Crystal	Space group	Case	Method	Remark	Result	observed
ordered ZnS0.4Se0.2Te0.4	R3m	uniaxial strain ε = +0.5% along [1-100]	MACE-MPA-0+D3(BJ) (machine-learned potential)	-	volume per atom 24 Å^3/atom	-
Hf2PbCaO6	Imm2	under biaxial strain of +2% in the (100) plane	SevenNet-0 (machine-learned potential)	-	volume per atom 14 Å^3/atom	-
MoCu5	Cmmm	on the lattice of MoNi5	GGA-PBEsol	-	lowest zone-center optical phonon frequency (negative if imaginary) 162.3 cm^-1	-
In5AlAs6	P3m1	-	PET-OMAD-S (machine-learned potential)	-	lattice thermal conductivity (κxx + κyy + κzz)/3 at 300 K 12.12 W m⁻¹ K⁻¹; lattice thermal conductivity perpendicular to the c axis at 300 K 13.04 W m⁻¹ K⁻¹; lattice thermal conductivity κL along c at 300 K 10.28 W m⁻¹ K⁻¹; κl,avg (300 K, no isotope scattering) 12.14 W m⁻¹ K⁻¹	-
CoNi7	Fm-3m	on the lattice of CoIr7	WC	-	magnetization M 0.9 μB per atom	-
MnCoPtNi	Pmmm	+1.5% biaxial strain in the (001) plane	HSE	-	magnetization M 1.9 μB per atom	-
ordered Mo0.5W1.5Ta	P-3m1	-	r²SCAN	-	volume per atom 16 Å^3/atom	-
SnGe5S2Te4	Cm	-	LAK	doubtful: it includes the strain energy of another functional's geometry	heat of formation 0.0 eV atom⁻¹	-
BiBaO2I	Cmcm	-	HSE	-	volume per atom 26 Å^3/atom	volume = 24.69 Å³/atom (diffraction)
alpha-tungsten(VI) oxide	P4/ncc	+2% biaxial strain parallel to (001), zero out-of-plane strain	GGA-PBEsol	-	maximum zone-centre vibrational frequency of the computational cell 1045 cm^-1; strain energy Es 4.484 meV per atom; mean biaxial stress (tension positive) 4.014 GPa	-
In5As2Sb3	R3m	-	r²SCAN	-	heat of formation -0.3 eV atom⁻¹	-
ordered Cd0.5Zn0.5Te	Pmm2	under biaxial strain of -2% in the (001) plane	evGW@r2SCAN	-	calculated E_gap 2.0 eV	-
aluminum oxide	R3m	under biaxial strain of +2.4% in the (10-10) plane	rMS-RPBEl	-	calculated E_gap 4.3 eV	unstrained Al2O3 (hR10, R-3c): band gap = 8.7 eV (ceramic, >99% purity)
SiGe3C4	P-43m	-	PET-OMAD-S+D3(BJ) (machine-learned potential)	-	lattice thermal conductivity (κxx + κyy + κzz)/3 at 300 K 185.2 W m⁻¹ K⁻¹; κl,avg (300 K, no isotope scattering) 320.7 W m⁻¹ K⁻¹	-
In3NaAs2Te2	P-4m2	-	r²SCAN	-	lowest zone-center optical phonon frequency (negative if imaginary) 26.56 cm^-1	-
B19 IrW	Pmma	under biaxial strain of +1.6% in the (001) plane	PET-OMat-S (machine-learned potential)	-	lowest zone-center optical phonon frequency (negative if imaginary) 92.90 cm^-1	-